First-principles data

orthorhombic Ag3InSe2 (space group Pmmm) by PBE+D4 -> calculated band gap 0.00 eV
monoclinic ZrO2 (space group P2_1/c) by HSE06@PBE -> calculated band gap 5.60 eV [experiment: band gap 5.5 eV]
cubic VTl3Se4 (space group I-43m) by r²SCAN0 -> calculated band gap 3.11 eV
rhombohedral WZrCB (space group R3m), [0001]–[1-100] shear strain: +2.25% by DFT-PBE -> calculated band gap 0.00 eV
WC-type TaN, (0001) biaxial strain, ε∥ = -4.5%, ε⊥ = 0 by SCAN -> calculated band gap 0.00 eV [experiment: unstrained TaN (ε, hexagonal B35): band gap 0 eV (a metal, no gap)]
In3GaTe4 (space group I-42m) by DFT-PBEsol -> calculated band gap 0.00 eV
orthorhombic Ga3PAs2 (space group Imm2) by DFT-HSE06 -> calculated band gap 2.10 eV
MnRh3B2C2 (space group P-6m2) by DFT-PBEsol -> calculated band gap 0.00 eV